When Mg2TiGeO6 in R3 is calculated with MACE-MPA-0 (machine-learned potential), the volume is 10.4 Å³ per atom. When HfSnS4 in P-4m2 is calculated with vdW-DF, the volume is 23.3 Å³ per atom. We ran DFT (PBEsol) on TiV2NbO8 in Cmm2 and found that its volume is 10.4 Å³ per atom. When Pb2CuTeO6 in I4/m (ε_biax = -1% in the (001) plane) is calculated with DFT (PBEsol), the volume is 12.8 Å³ per atom. When AuHgPbSb2 in Cm is calculated with DFT (PBEsol), the volume is 27.1 Å³ per atom. We ran PET-MAD-S 1.6 (machine-learned potential) on SiGe in R-3m (+3% strain applied along the [11-20] axis) and found that its volume is 21.7 Å³ per atom. When LaB2C2 in P4/mbm (-1% biaxial strain in the (001) plane) is calculated with DFT (PBE), the volume is 11.4 Å³ per atom. Experiment gives unstrained LaB2C2 (P4/mbm) a volume of 11.55 Å³/atom (diffraction). When zirconium titanate in I-4m2 is calculated with PET-MAD-S 1.6 (machine-learned potential), the volume is 12.9 Å³ per atom. We ran r2SCAN meta-GGA on AlBP2 in P3m1 (ε_biax = +1% in the (0001) plane) and found that its volume is 16.2 Å³ per atom. We ran PET-OMat-S (machine-learned potential) on ThGa2 in P6/mmm (ε_biax = -1.5% in the (0001) plane) and found that its volume is 22.0 Å³ per atom. In the lab, unstrained ThGa2 (P6/mmm) shows a volume of 22.17 Å³/atom (diffraction). When PtPdNi2Ge4 in Pm (-2% uniaxial strain along [001]) is calculated with DFT (PBE), the volume is 15.2 Å³ per atom. When orthorhombic copper zinc silicon sulfide (ε_biax = -2.4% in the (001) plane) is calculated with DFT (PBEsol), the volume is 17.1 Å³ per atom. In experiments on unstrained Cu2ZnSiS4 (Pmn21), the volume is 18.26 Å³/atom (296 K, diffraction).